Au2 Cr1 (I4/mmm) (under uniaxial strain of +1.2% in the [001] direction) was studied in MACE-MPA-0 (machine-learned potential), where its volume equals 17.3 Å³/atom.
Co2 Ir1 Ni8 (C2/m) was studied in PET-OMat-S (machine-learned potential), where its volume equals 11.2 Å³/atom.
Mg4 Pt2 Sr1 Y1 (Amm2) (under uniaxial strain of +2% in the [100] direction) was studied in PBEsol, where its volume equals 22.7 Å³/atom.
Within SevenNet-l3i5 (machine-learned potential), Ir5Pd (Cmmm) is found to have a volume of 14.7 Å³/atom.
Within r²SCAN, ε-tantalum nitride (P-62m) (under uniaxial strain of +2% in the [1-100] direction) is found to have a volume of 11.5 Å³/atom. In experiments on unstrained TaN (P-62m), the volume is 11.34 Å³/atom (diffraction).
Within r²SCAN, chalcopyrite ZnSnP2 (I-42d) is found to have a volume of 22.6 Å³/atom.
Al3 As2 B1 P2 (Pm) was studied in GFN1-xTB (tight binding), where its volume equals 19.0 Å³/atom.
Mg1 Pb3 Se4 (R-3m) was studied in GFN1-xTB (tight binding), where its volume equals 24.5 Å³/atom.
Within PET-OMat-S (machine-learned potential), C1 Cr1 N2 Ta2 (I4/mmm) is found to have a volume of 10.5 Å³/atom.
Within PET-OMat-S (machine-learned potential), La1 Pt5 (R3m) is found to have a volume of 18.5 Å³/atom. In experiments on La1 Pt5 (P6/mmm), the volume is 18.42 Å³/atom (diffraction).
Within PET-OMat-S (machine-learned potential), D8m pentamolybdenum trisilicide (under uniaxial strain of +0.75% in the [110] direction) is found to have a volume of 14.4 Å³/atom. Experimentally, unstrained Mo5Si3 (I4/mcm) has a volume of 14.17 Å³/atom (diffraction).
Within r²SCAN, Mn1 Mo1 V1 W1 (P4_2/mmc) (under uniaxial strain of -0.5% in the [001] direction) is found to have a volume of 13.8 Å³/atom.